{"compound": "monoclinic ordered Ta0.5Nb0.5C", "space_group": "Cm", "method": "GGA-PBE", "near-Fermi-level density of states (DOS, window half-width ≈ 0.4 eV) [states/eV per atom]": 0.332}
{"compound": "MgZnO2", "space_group": "P3m1", "system": "+1.6% uniaxial strain along [0001]", "method": "GGA-PBE", "CBM effective mass [m0]": 0.26}
{"compound": "rhombohedral AlCdInO4", "space_group": "R3m", "system": "-1% uniaxial strain along [0001]", "method": "MACE-MPA-0 (machine-learned potential)", "lowest zone-center optical phonon frequency (negative if imaginary) [cm⁻¹]": 71.93}
{"compound": "hcp Ti", "method": "AM05", "near-Fermi-level density of states (DOS, window half-width ≈ 0.2 eV) [states/eV per atom]": 1.057, "average band velocity magnitude at EF [10⁵ m/s]": 2.776}
{"compound": "CrFe4B2Si", "space_group": "I4/mcm", "system": "at 2.5 GPa", "method": "GGA-PBE", "near-Fermi-level density of states (DOS, window half-width ≈ 0.4 eV) [states/eV per atom]": 0.922, "degree of spin polarisation around EF [%]": -16.61, "largest local magnetic moment (spin contribution) [Bohr magnetons]": 1.339}
{"compound": "monoclinic O2Si", "space_group": "C2/c", "system": "+0.8% biaxial strain in the (010) plane", "experiment": "unstrained O2Si (C2/c): volume = 17.22 Å³/atom (diffraction)", "method": "Tersoff (force field)", "atomic volume [Å^3/atom]": 16.2}
{"compound": "trigonal CaO3Sr2", "space_group": "P-3m1", "system": "+2.4% biaxial strain in the (0001) plane", "method": "revPBE+D3", "lowest zone-center optical phonon frequency (negative if imaginary) [cm⁻¹]": 97.24}
{"compound": "alpha-quartz BeF2", "system": "+2.25% shear strain between [11-20] and [0001]", "method": "r²SCAN", "CBM effective mass [m0]": 0.64}